Computed values

According to r2SCAN, intermetallic Nb2FeCo (space group Fm-3m, cubic) has a largest atomic moment of 1.89 μB, a magnetisation of 0.60 T, a size of the spin polarisation at Fermi level of 67 % and a lead of parallel spins over the best other order of 20 meV per magnetic atom.
According to r2SCAN+U, potassium strontium nickel oxide (KSr2Ni2O6) (space group P-1, triclinic) has a formation energy of -1.83 eV/atom.
At the r2SCAN level, Ba4LaTi5H6O9 (space group R3m, rhombohedral) shows a bulk modulus of 105 GPa.
At the r2SCAN+rVV10 level, ZnAl2TaS6 (space group I41md) shows a calculated band gap of 0.10 eV.
According to r2SCAN, ruthenium niobium oxide (Ru2Nb2O5) (space group P21/m, monoclinic) has a volume of 14.0 Å³/atom.
In the lab, TeO2 (alpha-TeO2 tetragonal, P41212) shows a highest zone-centre phonon of 784 cm⁻¹ (single crystal, polarized Raman). At the a learned potential, harmonic, on a structure that the potential relaxed and DFT didn't level, TeO2 (space group Pnma, orthorhombic) shows a lowest optical phonon at Γ (negative if imaginary) by a learned potential of -121 cm⁻¹, a highest phonon at Γ without the LO shift by a learned potential of 837 cm⁻¹, a lowest phonon among the waves that double the cell (negative if imaginary) by a learned potential of -96 cm⁻¹, a most imaginary phonon (negative, or 0 if there is none) by a learned potential of -121 cm⁻¹ and a top of the phonon spectrum by a learned potential of 842 cm⁻¹.
At the r2SCAN level, intermetallic BaTa5Ni3 (space group Cmme, orthorhombic) (remark: the magnetic order is undecided) shows a largest atomic moment of 0.18 μB, a magnetisation of 0.03 T, a size of the spin polarisation at Fermi level of 6 % and a lead of parallel spins over the best other order of 0.0 meV per magnetic atom.
At the r2SCANh level, Be3P2 (space group Ia-3) shows a volume of 13.2 Å³/atom.
According to r2SCAN, the (110) BeSiP2 surface (space group I-42d, tetragonal) has an ionization energy of 5.84 eV.
According to r2SCAN, BaSm2MnHPO2F2 (space group R3m, rhombohedral) has a gain of a spin spiral over the lowest collinear order of 14.5 meV per magnetic atom, a twist of the spin spiral of 297 ° per nm, a period of the spin spiral of 12 Å and an angle from collinear of the spiral's nearest spins that turn of 60 °.
At the r2SCAN+rVV10 level, cobalt titanium sulfide (Co3TiS5) (space group Cm, monoclinic) shows a calculated band gap of 0.00 eV.
At the r2SCAN level, intermetallic HfFeCu2 (space group P1, triclinic) shows a volume of 13.8 Å³/atom.
At the PBEsol+DMFT at 600 K, paramagnetic level, KSrRhNbO6 (space group Fddd, orthorhombic) (double counting: following, bands: pbesol, kelvin: 600) shows a paramagnet's gap by DMFT of 0.0 eV, a mass enhancement by DMFT of 1.62, an electronic heat capacity coefficient γ by DMFT, per formula unit of 27.2 mJ/(mol K²), a paramagnet's largest lasting local moment along one axis by DMFT of 0.51 μB and a largest instantaneous local moment along one axis by DMFT of 1.37 μB.
At the HSE06 level, PrBi2O4Cl (space group P4/mmm, tetragonal) (remark: 4f levels left out) shows a calculated least direct gap of 2.64 eV.
According to r2SCAN, calcium niobium oxide (Ca3NbO5) (space group P21/c, monoclinic) has a calculated band gap of 1.27 eV.
At the r2SCAN level, gadolinium zirconium oxide (Gd2ZrO5) (space group Cmcm, orthorhombic) shows a formation energy of -3.70 eV/atom.